DFT results

## hcp Pd [P63/mmc]
WC results
remark: doubtful
density of states at the Fermi level: 2.460 states/eV per atom

## Ru3SiGe4 [P3m1]
PET-MAD-S 1.6 (machine-learned potential) results
min. optical phonon freq. at Γ (imag. as negative): 46.01 cm^-1

## Au12Sn3Sb [Pmm2]
r2SCAN meta-GGA results
formation enthalpy: 0.01 eV/atom

## chalcopyrite CuInS2 [I-42d]
PET-OMat-S (machine-learned potential) results
V/N: 21.7 Å^3/atom
expt.: volume = 21.04 Å³/atom (diffraction)

## Hf5Nb3N8 [P2/m], -0.5% uniaxial strain along [100]
PET-OMAD-S (machine-learned potential) results
V/N: 11.1 Å^3/atom

## AlB5N6 [R32], -2% biaxial strain in the (0001) plane
PBE+D3(BJ) results
hole effective mass (harmonic mean over directions): 0.984 m₀
E(ε) − E(0): 25.26 meV per atom
average in-plane normal stress (+ tensile, − compressive): -22.08 GPa

## NiCl2, sheet
DFT (PBE) results
largest atomic spin magnetic moment: 1.487 μ_B

## InGaAlP3 [P3m1]
DFT-LDA results
G_VRH: 44.72 GPa
Young's modulus (Voigt–Reuss–Hill average): 113.5 GPa
elastic stiffness c11: 147.5 GPa
elastic stiffness c12: 50.80 GPa
elastic stiffness c13: 43.68 GPa

## Hf2SnSiO8 [I-4m2]
AM05 results
theoretical bandgap: 3.55 eV

## Cu3TeS3Cl [R3m], -0.5% biaxial strain in the (11-20) plane
DFT (PBE) results
remark: doubtful
ε∞ (isotropic average): 10.33
directionally averaged long-wavelength refractive index: 3.214

## CuPt-ordered In2PAs [R3m], -2% biaxial strain in the (0001) plane
DFT (PBEsol) results
E(ε) − E(0): 9.523 meV per atom
average in-plane normal stress (+ tensile, − compressive): -2.734 GPa

## Ge [P43212]
r2SCAN meta-GGA results
remark: doubtful
energy relative to the P63/mmc phase: 160.7 meV per atom

## inverse Heusler Mn2CoGe, +1% uniaxial strain along [001], other dimensions held
DFT (PBEsol) results
remark: doubtful
theoretical bandgap: 0.00 eV

## HfSiC2 [R3m]
PET-MAD-S 1.6 (machine-learned potential) results
G_VRH: 62.65 GPa
Young's modulus (Voigt–Reuss–Hill average): 166.0 GPa
elastic stiffness c11: 277.7 GPa
elastic stiffness c12: 84.08 GPa
elastic stiffness c13: 92.21 GPa
elastic stiffness c33: 334.8 GPa

## In3Te2S [P-3m1], +1.5% biaxial strain in the (0001) plane, other dimensions held
r2SCAN meta-GGA results
mean density of states in a window of roughly ±0.2 eV centred on EF: 0.429 states/eV per atom
E(ε) − E(0): 4.185 meV per atom
average in-plane normal stress (+ tensile, − compressive): 1.570 GPa

## YNbSe2Te2 [P-6m2], at 4 GPa
r2SCAN+D3(BJ) results
cell length a: 3.806 Å
unit-cell edge length c: 12.04 Å
calculated density: 6.542 g cm⁻³
⟨dNN⟩: 2.786 Å
shortest bond length from Te to its first coordination sphere: 2.798 Å
longest Te bond length in the first coordination shell: 2.798 Å

## CaAgP [P-62m], +1% uniaxial strain along [0001]
DFT (PBE) results
cell length a: 7.049 Å
unit-cell edge length c: 4.244 Å
calculated density: 4.881 g cm⁻³
⟨dNN⟩: 2.764 Å
shortest bond length from P to its first coordination sphere: 2.682 Å
longest P bond length in the first coordination shell: 3.005 Å
expt.: unstrained CaAgP (P-62m): a = 7.045, c = 4.174 Å (diffraction)

## Al3PAs2 [Cmc21], +3% uniaxial strain along [010]
GFN1-xTB (tight binding) results
V/N: 21.8 Å^3/atom

## ZnPtF6 [R-3], -1% uniaxial strain along [11-20]
DFT (PBEsol) results
remark: doubtful
conduction-band effective mass: 2.78 m₀

## Co3Pt2Ni3 [Pm]
DFT (PBEsol) results
V/N: 11.9 Å^3/atom

## 3C-SiC [F-43m], +1.5% uniaxial strain along [110]
DFT (PBE) results
min. optical phonon freq. at Γ (imag. as negative): 756.8 cm^-1
ε∞ (isotropic average): 7.038
directionally averaged long-wavelength refractive index: 2.653
expt.: unstrained SiC (3C, F-43m): electronic permittivity = 6.38 (298 K); unstrained SiC (cubic, F-43m): refractive index = 2.65 (at 589 nm)

## TiNbCuRuAl4 [P-4m2], +1.5% uniaxial strain along [100]
DFT (PBE) results
mean density of states in a window of roughly ±0.4 eV centred on EF: 0.647 states/eV per atom
E(ε) − E(0): 1.096 meV per atom
tension-positive uniaxial stress: 1.626 GPa

## LuYAl2O6 [P4/mmm], at 1.5 GPa
DFT (PBEsol) results
cell length a: 3.666 Å
unit-cell edge length c: 7.331 Å
calculated density: 6.975 g cm⁻³
⟨dNN⟩: 1.983 Å
shortest bond length from O to its first coordination sphere: 1.827 Å
longest O bond length in the first coordination shell: 1.839 Å

## Ga2AsSb [P3m1], on the lattice of Al2AsSb
WC results
B0: 55 GPa

## WMoN2 [P-6m2], +3.6% shear strain between [11-20] and [0001]
DFT (PBE) results
⟨dNN⟩: 2.147 Å
shortest bond length from W to its first coordination sphere: 2.144 Å
longest W bond length in the first coordination shell: 2.236 Å

## MnCoNi2 [Pmmm]
DFT (PBE) results
mean density of states in a window of roughly ±0.4 eV centred on EF: 1.258 states/eV per atom
largest atomic spin magnetic moment: 3.093 μ_B

## orthorhombic tridymite (SiO2) [C2221]
DFT (PBE) results
conduction-band effective mass: 0.55 m₀
expt.: SiO2 (amorphous): electron mass = 0.5 m_e (film, tunnelling effective mass, thermally grown thin oxide, Fowler-Nordheim tunnelling)

## GaAlNP [Pmm2], +1% biaxial strain in the (001) plane
DFT-LDA results
V/N: 15.0 Å^3/atom

## MgZn2O3 [P63mc]
DFT (PBE) results
V/N: 12.3 Å^3/atom

## SnGeSiO6 [P2]
rigid-ion Morse (force field) results
V/N: 18.0 Å^3/atom

## Zn4GeBr4 [P-43m]
DFT (PBEsol) results
min. optical phonon freq. at Γ (imag. as negative): -132.3 cm^-1

## Zr4RuPt3Si4 [Pm]
DFT (PBE) results
cell length a: 6.640 Å
unit-cell edge length b: 3.933 Å
unit-cell edge length c: 7.559 Å
calculated density: 9.787 g cm⁻³
⟨dNN⟩: 2.571 Å
lattice angle β of the conventional cell: 90.28 degrees